Calculated properties

We ran GW (G0W0@r2SCAN) on Ag2SeO3 (space group P21/c) and found that its computed bandgap energy is 3.85 eV. In experiments on it, the band gap is 3.72 eV (powder, diffuse reflectance).

When BiMnO3 (bismuth manganese trioxide) (space group C2/c) is calculated with B3LYP, the computed bandgap energy is 2.56 eV. In experiments on BiMnO3 (C2/c), the band gap is 0.9 eV (monoclinic distorted perovskite, powder, soft X-ray emission and absorption).

We ran GW (G0W0@r2SCAN) on the lutetium copper oxide LuCuO2 (space group R-3m) and found that its computed bandgap energy is 4.03 eV.

We ran LC-ωPBE on spinel iron(II) orthogermanate (on the r2SCAN+U structure) and found that its computed bandgap energy is 7.97 eV. As measured, it has an optical gap of 2.3 eV (spinel, single crystal, approximate, optical absorption edge).

When AgNb3O8 (space group Ibam) is calculated with GW (G0W0@r2SCAN), the computed bandgap energy is 3.47 eV.

We ran GW (G0W0@r2SCAN) on ZnO (zinc monoxide) (space group F-43m) and found that its computed bandgap energy is 2.97 eV. In the lab, ZnO (F-43m) shows a band gap of 3.27 eV (zinc blende).

We ran G0W0@PBE on orthorhombic LaScO3 (space group Pnma) (on the r2SCAN structure) and found that its computed bandgap energy is 6.28 eV. When it is measured, the band gap is 6.0 eV (onset of optical conductivity).

When the lead uranium chloride Pb2UCl8 (space group C2/m) is calculated with HSE, the computed bandgap energy is 3.20 eV.

We ran HSE on pyrochlore Rh2Y2O7 and found that its computed bandgap energy is 0.82 eV.

We ran HSE on PaOBr (space group P2/m) and found that its computed bandgap energy is 1.06 eV.

When Rb3AgMg2Cl9 (space group P-3m1) is calculated with HSE, the computed bandgap energy is 0.33 eV.

We ran HSE on the yttrium copper fluoride YCu2F8 (space group I422) and found that its computed bandgap energy is 0.18 eV.

When rhombohedral Bi2Se3 (space group R-3m) is calculated with HSE, the computed bandgap energy is 1.22 eV. As measured, it has a band gap of 0.27 eV (tetradymite, 298 K).

When CuNbO3 (space group P21/c) is calculated with GW (G0W0@r2SCAN), the computed bandgap energy is 1.48 eV. Experimentally, CuNbO3 (C2/m) has a band gap of 2.0 eV (approximate value).

When the lutetium tantalum chloride LuTa6Cl18 (space group R-3) is calculated with HSE, the computed bandgap energy is 0.68 eV.

When the barium lanthanum iridium oxide Ba3LaIr2O9 (space group P6_3/mmc) is calculated with HSE, the computed bandgap energy is 0.68 eV.

We ran G0W0@r2SCAN on beta-silver monoiodide (on the r2SCAN+rVV10 structure) and found that its computed bandgap energy is 3.14 eV. Measurements on it find a band gap of 2.8 eV (wurtzite, 300 K).

We ran r2SCAN+rVV10 on K6I2Br3 (space group C2/m) and found that its computed bandgap energy is 0.49 eV.

When the cesium rubidium bismuth fluoride CsRbBiF6 (space group P-31c) is calculated with HSE, the computed bandgap energy is 1.57 eV.

When CuYSrTe2Se (space group Cmcm) is calculated with GW (G0W0@r2SCAN), the computed bandgap energy is 1.68 eV.

When LaBi6O4(PO4)4 (space group P-1) is calculated with HSE, the computed bandgap energy is 1.19 eV.

When 2-manganese tetraphosphide (on the r2SCAN structure) is calculated with G0W0@HSE06, the computed bandgap energy is 1.11 eV. As measured, MnP4 (monoclinic 8-layer (8L), C2/c) has a band gap of 0.28 eV (single crystal, thermal gap, twice the resistivity activation energy, resistivity vs temperature).

When kesterite-type copper zinc silicon selenide is calculated with GW (G0W0@r2SCAN), the computed bandgap energy is 1.96 eV. Experimentally, Cu2ZnSiSe4 (wurtz-stannite, Pmn21) has a band gap of 2.2 eV (indirect, E parallel to c, extrapolated to 0 K).

We ran G0W0@PBE on RbCuZrSe3 (space group Cmcm) (on the r2SCAN+rVV10 structure) and found that its computed bandgap energy is 1.17 eV. Measurements on RbCuZrSe3 (Cmcm) find a band gap of 0.95 eV (diffuse reflectance).